We ran vdW-DF2 on AgNi4Pt2Fe5 (Pmm2) (+0.75% shear strain between [010] and [001]) and found that its electronic DOS in a window of about ±0.4 eV centered on the Fermi energy is 0.775 states/eV per atom, its spin polarization near the Fermi level is -54.10 % and its maximum site-projected spin moment is 2.849 μ_B. We ran PBEsol on ferroelectric NbLiO3 and found that its volume per atom is 10.5 Å³ per atom. Experiment gives it a volume of 10.62 Å³/atom (diffraction). We ran PET-MAD-S 1.6 (machine-learned potential) on InGa2N2As (Imm2) and found that its E_f is -0.22 eV per atom. We ran LDA on HgPBr (Cm) (+1.5% biaxial strain in the (001) plane) and found that its electronic DOS in a window of about ±0.2 eV centered on the Fermi energy is 0.123 states/eV per atom, its strain energy is 4.460 meV/atom and its mean in-plane normal stress in the tension-positive convention is 1.967 GPa. We ran GLLB-SC on GaBP2 (P3m1) (+1.6% biaxial strain in the (0001) plane) and found that its CBM effective mass is 0.33 m0. We ran LAK on AlCuNiCo (P4mm) and found that its total magnetic moment per atom is 0.51 Bohr magnetons per atom. When 2H-Si is calculated with r2SCAN (remark: without LO-TO splitting), the highest Γ-point phonon frequency is 514 cm^-1. In the lab, it shows a highest zone-centre phonon of 516 cm⁻¹ (4-layer polytype, powder, Raman at room temperature). When Li3P (Fm-3m) is calculated with PBEsol, the calculated smallest direct gap is 3.243 eV. When delta3-MoN is calculated with PBE, the volume per atom is 10.1 Å³ per atom. As measured, MoN (P63mc) has a volume of 10.01 Å³/atom (diffraction). When ZrGeSi2O8 (P3m1) is calculated with revTPSS, the hole effective mass m_h* harmonically averaged over directions is 1.800 m0. When SnO2 (P3221) is calculated with PBEsol, the volume per atom is 16.5 Å³ per atom. In the lab, SnO2 (P42/mnm) shows a volume of 11.92 Å³/atom (diffraction). When Hg2SeTe (Pmmm) is calculated with r2SCAN, the electronic DOS in a window of about ±0.4 eV centered on the Fermi energy is 0.435 states/eV per atom. When InScY2N4 (R3m) is calculated with MACE-MPA-0+D3(BJ) (machine-learned potential), the K_0 is 173 GPa. When Co4GeSi3 (P21) is calculated with SevenNet-l3i5 (machine-learned potential), the volume per atom is 12.0 Å³ per atom. When Al6V3Hf3C10 (P-3m1) is calculated with PBE, the electronic DOS in a window of about ±0.4 eV centered on the Fermi energy is 0.225 states/eV per atom. We ran PET-OMat-S (machine-learned potential) on zinc-blende InSb (F-43m) and found that its shear modulus (VRH average) is 16.09 GPa, its modulus of elasticity (Hill average) is 42.27 GPa, its elastic tensor component C11 is 50.11 GPa, its elastic tensor component C12 is 31.66 GPa, its elastic tensor component C44 is 23.34 GPa and its ν_H is 0.314. Experiment gives it a shear modulus of 24.2 GPa (zincblende, isotropic polycrystal average), a Young's modulus of 61.9 GPa (zincblende, isotropic polycrystal average), a C11 of 67.2 GPa (single crystal, 298 K, adiabatic), a C12 of 35.8 GPa (zincblende), a C44 of 30.2 GPa (ZnS type, single crystal, adiabatic) and a Poisson's ratio of 0.298 (isotropic average of measured elastic constants). We ran PBEsol on Cd2SeTe (Pmc21) and found that its volume per atom is 31.1 Å³ per atom. When NbRuSr2O6 (P4/mmm) is calculated with PBEsol, the E_f is -2.49 eV per atom. When phenacite-type Ge3N4 (+3.6% uniaxial strain along [1-100], other dimensions held) is calculated with PBEsol, the CBM effective mass is 0.23 m0. When Sn4C3Ge (P-43m) is calculated with PBE+D3(BJ), the shear modulus (VRH average) is 59.23 GPa, the modulus of elasticity (Hill average) is 145.5 GPa, the elastic tensor component C11 is 145.9 GPa, the elastic tensor component C12 is 61.12 GPa, the elastic tensor component C44 is 74.11 GPa and the ν_H is 0.229. We ran LDA on a 2D slab of SnAsSe3 (+4.8% uniaxial strain in its plane, at right angles to a shortest lattice vector) and found that its E_vac − E_VBM is 5.35 eV. When Sc2MgC2 (P-6m2) (-0.5% biaxial strain in the (0001) plane) is calculated with AM05, the strain energy is 0.661 meV/atom and the mean in-plane normal stress in the tension-positive convention is -1.262 GPa. We ran LDA on Sc2BN3 (P-3m1) and found that its volume per atom is 9.0 Å³ per atom. We ran r2SCAN on VW2NbC4 (Pmm2) (at 5 GPa) and found that its electronic DOS in a window of about ±0.2 eV centered on the Fermi energy is 0.631 states/eV per atom. When W2NbSi6 (C222) is calculated with PBE (remark: doubtful: it includes the strain energy of another functional's geometry), the E_f is -0.36 eV per atom. When CoMnIrSi (F-43m) is calculated with r2SCAN (remark: doubtful), the electronic DOS in a window of about ±0.2 eV centered on the Fermi energy is 0.221 states/eV per atom and the spin polarization near the Fermi level is 99.04 %. We ran EAM (force field) on D022 Al3Ta and found that its volume per atom is 16.8 Å³ per atom. Experiment gives Al3Ta (I4/mmm) a volume of 15.75 Å³/atom (293 K, diffraction). We ran LDA on Pb2Sn4Se3Te3 (P2/m) (at 4 GPa) and found that its volume per atom is 26.9 Å³ per atom. We ran PBE+D3 on InCaRbP2 (P-4m2) and found that its E_f is -0.59 eV per atom. We ran BLYP on Co (Im-3m) and found that its volume per atom is 11.6 Å³ per atom. Measurements on Co (Fm-3m) find a volume of 11.17 Å³/atom (diffraction). When fluorite TiO2 (Fm-3m) is calculated with r2SCAN+SOC, the CBM effective mass is 0.82 m0. In the lab, TiO2 (anatase, I41/amd) shows an electron mass of 1 m_e (approximate). When ordered NiGe0.25Si0.75 (Pm) is calculated with r2SCAN, the electronic DOS in a window of about ±0.2 eV centered on the Fermi energy is 0.284 states/eV per atom.